Simulation summary

r²SCAN+rVV10 predicts that C₂₀H₁₆Cl₂N₂O₄Zn₂ (P1̄, #2) has a mean atomic volume of 10.5 Å³/atom. When it is measured, the volume is 10.88 Å³/atom (100 K, diffraction).
r2SCAN meta-GGA predicts that AlAuNb (P6₃/mmc, #194) has a stiffness coefficient c11 of 281 GPa, a stiffness coefficient c12 of 137 GPa, a stiffness coefficient c13 of 106 GPa, a stiffness coefficient c33 of 236 GPa and a stiffness coefficient c44 of 79.8 GPa.
r²SCAN+rVV10 predicts that Br₆CeNaRb (P3̄1c, #163) has an electron density-of-states effective mass of 36 m0, a Nc at 300 K of 5.5e+21 per cm³, a gap to the next-higher conduction band of 0.00 eV, a mh of 13 m0, a DOS effective mass m*_DOS (holes) of 21 m0 and an effective density of states in the valence band at 300 K of 2.4e+21 per cm³.
r2SCAN meta-GGA predicts that Si₆Ta₂Ti (C222, #21) has an average interband ε₂ between 800 and 2500 nm of 20.